DFT results

[mBEEF] AgHg2InSeS3 (Cm): volume = 26.4 Å³ per atom
[DFT-r2SCAN] FePd2Ni5 (I4/mmm): volume = 11.9 Å³ per atom
[MACE-MPA-0 (machine-learned potential)] Y5FeTe4 (I4/m): volume = 28.4 Å³ per atom
[DFT-r2SCAN] LiCuIn4AsPS4 (Pmn2_1): volume = 23.6 Å³ per atom
[r2SCAN+rVV10] La2Cr2CSi2 (I4/mmm): volume = 18.4 Å³ per atom
[DFT-r2SCAN] LaAu2Ag2 (I4/mmm): volume = 22.1 Å³ per atom
[DFT-r2SCAN] NbAu (Cmme): volume = 17.7 Å³ per atom
[SevenNet-0 (machine-learned potential)] SnSiO4 (Pc): volume = 18.5 Å³ per atom
[PET-MAD-S 1.6 (machine-learned potential)] CaAg2Al2 (P4/nmm): volume = 20.7 Å³ per atom
[SevenNet-0 (machine-learned potential)] aluminium arsenide (AlAs): volume = 23.5 Å³ per atom [measured: volume 22.67 Å³/atom (diffraction)]
[PET-OMat-S (machine-learned potential)] Tl5Cl3Br2 (C2/m): volume = 36.7 Å³ per atom
[r2SCAN+rVV10] FeAl5 (Pmma): volume = 14.7 Å³ per atom